PET-MAD-S 1.6 (machine-learned potential) gives orthorhombic In<sub>2</sub>Ga<sub>3</sub>BN<sub>6</sub> (space group Pmm2) a volume of 11.6 Å³/atom.
PBEsol predicts that rhombohedral ordered ZnSe<sub>0.5</sub>S<sub>0.5</sub> (space group R3m) has a volume of 17.4 Å³/atom.
PET-OMat-S (machine-learned potential) predicts that hexagonal Ta<sub>2</sub>NbN<sub>3</sub> (space group P-62c) has a volume of 11.6 Å³/atom.
r²SCAN predicts that cubic Os<sub>3</sub>Al (space group Fm-3m) has a volume of 14.1 Å³/atom.
rev-vdW-DF2 predicts that Ag2AuIn (space group P4/mmm) has a volume of 18.4 Å³/atom.
LDA gives monoclinic Mg<sub>4</sub>TaNbN<sub>6</sub> (space group C2) a volume of 12.0 Å³/atom.
r2SCAN+SOC predicts that rhombohedral CdHfN<sub>2</sub> (space group R-3m) (under biaxial strain of -1.6% in the (0001) plane) has a volume of 12.4 Å³/atom.
rVV10 gives SnBr2 (space group C2/m) (at 2 GPa) a volume of 29.8 Å³/atom.
SevenNet-l3i5 (machine-learned potential) gives monoclinic NaInAs<sub>2</sub>O<sub>7</sub> (space group C2) a volume of 13.9 Å³/atom. Measurements on NaInAs2O7 (C2/c) find a volume of 13.10 Å³/atom (293 K, diffraction).
HSE06 gives AuNi2MnN (space group P4/mmm) a volume of 12.0 Å³/atom.
MACE-MPA-0 (machine-learned potential) gives Mg3TaN3 (space group Cmcm) a volume of 13.1 Å³/atom.
MACE-MPA-0 (machine-learned potential) predicts that rutile-type ZrO<sub>2</sub> has a volume of 13.3 Å³/atom. When ZrO2 (P21/c) is measured, the volume is 11.73 Å³/atom (298 K, diffraction).
rMS-RPBEl gives Al2Se3 (space group I41md) a volume of 29.2 Å³/atom. Measurements on Al2Se3 (Cc) find a volume of 24.63 Å³/atom (diffraction).
r²SCAN predicts that Na3LuCl6 (space group R3) has a volume of 25.5 Å³/atom.
vdW-DF-C09 gives tetragonal Mg<sub>2</sub>NF (space group I4<sub>1</sub>/amd) a volume of 11.1 Å³/atom. Experimentally, Mg2NF (I41/amd) has a volume of 11.00 Å³/atom (diffraction).
SevenNet-l3i5 (machine-learned potential) predicts that rhombohedral NaN<sub>3</sub> has a volume of 15.2 Å³/atom.
r²SCAN predicts that ScCuO2 (space group C2/m) has a volume of 12.8 Å³/atom. Experiment gives ScCuO2 (P63/mmc) a volume of 12.79 Å³/atom (300 K, diffraction).
rMS-RPBEl predicts that trigonal Ga<sub>2</sub>NAs (space group P3m1) (under biaxial strain of +1% in the (0001) plane) has a volume of 17.4 Å³/atom.
HSE06 gives rock-salt TiC (space group Fm-3m) (-1.5% uniaxial strain along [001]) a volume of 9.9 Å³/atom. Experiment gives unstrained TiC (Fm-3m) a volume of 10.13 Å³/atom (diffraction).
GFN1-xTB (tight binding) predicts that Si3C (space group R3m) (at 2.5 GPa) has a volume of 15.9 Å³/atom.
MS1 predicts that L12 NbRu<sub>3</sub> (space group Pm-3m) has a volume of 14.4 Å³/atom.
LDA gives LaCuO3 (space group R-3c) (-0.5% biaxial strain in the (10-10) plane) a volume of 11.1 Å³/atom. In the lab, unstrained LaCuO3 (R-3c) shows a volume of 11.54 Å³/atom (diffraction).
OFR2 gives ReIr5 (space group Cmmm) a volume of 14.2 Å³/atom.
r²SCAN gives trigonal LiTlGeF<sub>6</sub> (space group P312) a volume of 15.4 Å³/atom.
r2SCAN+D3(BJ) gives rhombohedral CdAlAsSe (space group R3m) a volume of 25.0 Å³/atom.
OFR2 predicts that BaMgC2O6 (space group R-3) has a volume of 12.0 Å³/atom. Experiment gives BaMgC2O6 (R32) a volume of 12.21 Å³/atom (diffraction).
HISS predicts that tetragonal SrCa<sub>2</sub>LaRu (space group P4/mmm) has a volume of 36.8 Å³/atom.
HSE06 predicts that B5N2P2As (space group R3m) has a volume of 9.6 Å³/atom.
PBEsol gives monoclinic Hg<sub>4</sub>S<sub>2</sub>SeTe (space group Cm) a volume of 28.3 Å³/atom.
HSE06 predicts that VPd (space group Pmma) has a volume of 13.8 Å³/atom.
HSE06 predicts that RbLiO6 (space group C2/m) has a volume of 14.7 Å³/atom.
vdW-DF3-opt1 predicts that monoclinic ordered Zr<sub>0.5</sub>Ti<sub>0.5</sub>S<sub>3</sub> (space group Pm) has a volume of 19.3 Å³/atom.